First-principles data

Within PBEsol on HSE06 bands+SOC, berndtite (S2Sn) (space group P-3m1, no. 164) (-1% (0001) biaxial strain) is found to have an electron mobility at 300 K (mean over directions) of 73.90 cm²/(V s), an electron mobility at 300 K (in the strained plane, on average) of 80.47 cm²/(V s), an electron mobility at 300 K (normal to the strained plane) of 60.76 cm²/(V s), a hole mobility at 300 K (mean over directions) of 12.12 cm²/(V s), a hole mobility at 300 K (in the strained plane, on average) of 7.328 cm²/(V s) and a hole mobility at 300 K (normal to the strained plane) of 21.72 cm²/(V s). Measurements on unstrained S2Sn (P-3m1) find an electron mobility of 51.5 cm²/(V s) (295 K, Hall mobility, highest value in a review's table).

Within PBEsol on HSE06 bands+SOC, zinc-blende CdSe (space group F-43m, no. 216) (4 GPa) is found to have an electron mobility at 300 K (mean over directions) of 780.8 cm²/(V s) and a hole mobility at 300 K (mean over directions) of 63.15 cm²/(V s). In experiments on CdSe (zincblende, F-43m) at ambient pressure, the hole mobility is 10 cm²/(V s) (intrinsic). In experiments on CdSe (β, F-43m) at ambient pressure, the electron mobility is 500 cm²/(V s) (single crystal, 300 K, largest measured, nearly pure).

Within PBEsol on HSE06 bands+SOC, AlN (-0.5% (10-10) biaxial strain) is found to have an electron mobility at 300 K (mean over directions) of 756.2 cm²/(V s), an electron mobility at 300 K (in the strained plane, on average) of 689.6 cm²/(V s), an electron mobility at 300 K (normal to the strained plane) of 889.4 cm²/(V s), a hole mobility at 300 K (mean over directions) of 69.64 cm²/(V s), a hole mobility at 300 K (in the strained plane, on average) of 89.88 cm²/(V s) and a hole mobility at 300 K (normal to the strained plane) of 29.18 cm²/(V s). As measured, unstrained AlN (P63mc) has an electron mobility of 426 cm²/(V s). As measured, unstrained AlN (wurtzite, P63mc) has a hole mobility of 14 cm²/(V s) (300 K, intrinsic).

B3 BeS (+1% uniaxial deformation along [110]) was studied in PBEsol on HSE06 bands+SOC, where its electron mobility at 300 K (mean over directions) equals 567.8 cm²/(V s), its electron mobility at 300 K (along the stress) equals 719.7 cm²/(V s), its electron mobility at 300 K (across the stress, on average) equals 491.8 cm²/(V s), its hole mobility at 300 K (mean over directions) equals 167.8 cm²/(V s), its hole mobility at 300 K (along the stress) equals 103.9 cm²/(V s) and its hole mobility at 300 K (across the stress, on average) equals 199.8 cm²/(V s).

AlGaP2 (space group P3m1, no. 156) (+2% uniaxial deformation along [0001]) was studied in PBEsol on HSE06 bands+SOC, where its electron mobility at 300 K (mean over directions) equals 402.8 cm²/(V s), its electron mobility at 300 K (along the stress) equals 471.3 cm²/(V s), its electron mobility at 300 K (across the stress, on average) equals 368.5 cm²/(V s), its hole mobility at 300 K (mean over directions) equals 169.8 cm²/(V s), its hole mobility at 300 K (along the stress) equals 108.2 cm²/(V s) and its hole mobility at 300 K (across the stress, on average) equals 200.7 cm²/(V s).

Within PBEsol on HSE06 bands+SOC, InAlP2 (space group P3m1) (+1.6% biaxial strain in the (0001) plane) is found to have an electron mobility at 300 K (mean over directions) of 247.0 cm²/(V s), an electron mobility at 300 K (in the strained plane, on average) of 329.8 cm²/(V s), an electron mobility at 300 K (normal to the strained plane) of 81.45 cm²/(V s), a hole mobility at 300 K (mean over directions) of 125.7 cm²/(V s), a hole mobility at 300 K (in the strained plane, on average) of 151.3 cm²/(V s) and a hole mobility at 300 K (normal to the strained plane) of 74.61 cm²/(V s). Measurements on Al0.5In0.5P (alloy, F-43m) find an electron mobility of 400 cm²/(V s) (1e+17 carriers per cm³, 300 K, n-type, Se-doped).

C4Si3Ti (space group P-4m2, no. 115) (+2% (001) biaxial strain) was studied in PBEsol on HSE06 bands+SOC, where its electron mobility at 300 K (mean over directions) equals 1525 cm²/(V s), its electron mobility at 300 K (in the strained plane, on average) equals 1961 cm²/(V s), its hole mobility at 300 K (mean over directions) equals 129.1 cm²/(V s), its hole mobility at 300 K (in the strained plane, on average) equals 117.2 cm²/(V s) and its hole mobility at 300 K (normal to the strained plane) equals 152.9 cm²/(V s).

O3-NaRhO2 (space group R-3m) was studied in PBEsol on HSE06 bands+SOC, where its electron mobility at 300 K (mean over directions) equals 46.45 cm²/(V s), its electron mobility at 300 K (in the basal plane) equals 52.58 cm²/(V s) and its electron mobility at 300 K (along c) equals 34.19 cm²/(V s).

Al2PSb (space group P-4m2, no. 115) (+0.75% uniaxial deformation along [001]) was studied in PBEsol on HSE06 bands+SOC (remark: doubtful), where its electron mobility at 300 K (mean over directions) equals 641.8 cm²/(V s), its electron mobility at 300 K (along the stress) equals 895.0 cm²/(V s), its electron mobility at 300 K (across the stress, on average) equals 515.1 cm²/(V s), its hole mobility at 300 K (mean over directions) equals 660.8 cm²/(V s) and its hole mobility at 300 K (along the stress) equals 439.2 cm²/(V s).

N2SiZn (space group R-3m, no. 166) (-0.8% (0001) biaxial strain) was studied in PBEsol on HSE06 bands+SOC, where its electron mobility at 300 K (mean over directions) equals 137.9 cm²/(V s), its electron mobility at 300 K (in the strained plane, on average) equals 131.0 cm²/(V s) and its electron mobility at 300 K (normal to the strained plane) equals 151.8 cm²/(V s).

Within PBEsol on HSE06 bands+SOC, zinc-blende GaAs (space group F-43m) (at 3 GPa) is found to have an electron mobility at 300 K (mean over directions) of 7336 cm²/(V s) and a hole mobility at 300 K (mean over directions) of 465.1 cm²/(V s). Experimentally, GaAs (F-43m) at ambient pressure has an electron mobility of 8000 cm²/(V s) (295 K, Hall mobility) and a hole mobility of 400 cm²/(V s) (low field).

zinc-blende AlAs (space group F-43m) (+0.5% uniaxial strain along [111]) was studied in PBEsol on HSE06 bands+SOC, where its electron mobility at 300 K (mean over directions) equals 458.3 cm²/(V s), its electron mobility at 300 K (along the stress) equals 477.2 cm²/(V s), its electron mobility at 300 K (across the stress, on average) equals 448.8 cm²/(V s), its hole mobility at 300 K (mean over directions) equals 205.8 cm²/(V s), its hole mobility at 300 K (along the stress) equals 119.8 cm²/(V s) and its hole mobility at 300 K (across the stress, on average) equals 248.9 cm²/(V s). In experiments on unstrained AlAs (F-43m), the hole mobility is 100 cm²/(V s) (approximate). In experiments on unstrained AlAs (zincblende, F-43m), the electron mobility is 294 cm²/(V s).

BeZnSe2 (space group R3m) (+1.5% biaxial strain in the (0001) plane) was studied in PBEsol on HSE06 bands+SOC, where its electron mobility at 300 K (mean over directions) equals 187.5 cm²/(V s), its electron mobility at 300 K (in the strained plane, on average) equals 183.3 cm²/(V s), its electron mobility at 300 K (normal to the strained plane) equals 195.9 cm²/(V s), its hole mobility at 300 K (mean over directions) equals 109.3 cm²/(V s), its hole mobility at 300 K (in the strained plane, on average) equals 136.1 cm²/(V s) and its hole mobility at 300 K (normal to the strained plane) equals 55.69 cm²/(V s).

BAlN2 (space group P3m1) was studied in PBEsol on HSE06 bands+SOC, where its electron mobility at 300 K (mean over directions) equals 136.2 cm²/(V s), its electron mobility at 300 K (in the basal plane) equals 97.13 cm²/(V s) and its electron mobility at 300 K (along c) equals 214.2 cm²/(V s).

Al2N3Sc (space group P3m1, no. 156) (+2% uniaxial deformation along [0001]) was studied in PBEsol on HSE06 bands+SOC, where its electron mobility at 300 K (mean over directions) equals 43.84 cm²/(V s), its electron mobility at 300 K (along the stress) equals 65.17 cm²/(V s), its electron mobility at 300 K (across the stress, on average) equals 33.17 cm²/(V s), its hole mobility at 300 K (mean over directions) equals 13.29 cm²/(V s), its hole mobility at 300 K (along the stress) equals 4.067 cm²/(V s) and its hole mobility at 300 K (across the stress, on average) equals 17.90 cm²/(V s).

Within PBEsol on HSE06 bands+SOC, rock-salt BaTe (space group Fm-3m) is found to have an electron mobility at 300 K (mean over directions) of 56.12 cm²/(V s), an electron mobility at 300 K (along the stress) of 56.12 cm²/(V s), an electron mobility at 300 K (across the stress, on average) of 56.12 cm²/(V s), a hole mobility at 300 K (mean over directions) of 39.41 cm²/(V s), a hole mobility at 300 K (along the stress) of 39.41 cm²/(V s) and a hole mobility at 300 K (across the stress, on average) of 39.41 cm²/(V s).